CuCaSr2 (#99) by MS-B86bl -> average volume per atom 39 Å^3/atom
AlCuZr (#194) by GGA-PBEsol -> average volume per atom 16 Å^3/atom
BaGeF4 (#38) by r²SCAN -> average volume per atom 18 Å^3/atom
Cs2CaTe2 (Ibam) by PET-OMAD-S (machine-learned potential) -> average volume per atom 48 Å^3/atom
SiGe4C (#156), at 1.5 GPa by DFT-LDA -> average volume per atom 18 Å^3/atom
Pt4Ta (#87) by GGA-PBEsol -> average volume per atom 15 Å^3/atom
Al2In2AsP3 (#156) by LAK -> average volume per atom 24 Å^3/atom
Ag2MgSiSe4 (#82) by GGA-PBEsol -> average volume per atom 24 Å^3/atom
rock salt CsF (#225) by PET-OMAD-S (machine-learned potential) -> average volume per atom 26 Å^3/atom [lab value: volume = 27.11 Å³/atom (diffraction)]
Y2O2Se (P-3m1) by DFT-LDA -> average volume per atom 16 Å^3/atom
Ga2In3AsSb4 (#160), -0.75% uniaxial strain along [0001] by PET-OMAD-S (machine-learned potential) -> average volume per atom 31 Å^3/atom
zinc blende BAs by GFN1-xTB (tight binding) -> average volume per atom 13 Å^3/atom [lab value: volume = 13.63 Å³/atom (diffraction)]
PbBrCl (#11) by optPBE-vdW -> average volume per atom 32 Å^3/atom
CdNi4Yb (#216), -1% biaxial strain in the (111) plane by HISS -> average volume per atom 14 Å^3/atom
FeP2 (#140) by HISS -> average volume per atom 11 Å^3/atom
Ca2AsCl (#123) by vdW-DF2 -> average volume per atom 27 Å^3/atom